With r2SCAN, we obtain for Ruddlesden-Popper Ba2ZrS4 a theoretical bandgap of 0.9 eV.
When PtSn4 (orthorhombic PtSn4 type, Ccce) is measured, the band gap is 0 eV (metallic, no gap). With PBEsol, we obtain for PtSn4 (space group P4/nbm) a theoretical bandgap of 0.0 eV.
Calculations on CO2 (space group C2/c) with optB88-vdW yield a theoretical bandgap of 6.8 eV.
With HSE06, we obtain for ScAlN2 (space group P3m1) (same cell size and shape as GaAlN2) a theoretical bandgap of 4.1 eV.
Calculations on Y4HfZrO10 (space group Amm2) (+2.25% isotropic strain within the (100) plane) with r2SCAN yield a theoretical bandgap of 4.5 eV.
Calculations on Ba2InNbO6 (space group P4/mmm) (+1% biaxial strain in the (001) plane) with HSE06@PBE yield a theoretical bandgap of 2.0 eV.
Calculations on a sheet of SnGeBi4Se8 (+2.4% biaxial strain in its plane) with HSE06 yield a theoretical bandgap of 0.0 eV.
With PBEsol, we obtain for Li2PdIn (space group F-43m) (under uniaxial strain of -2% in the [111] direction) a theoretical bandgap of 0.0 eV.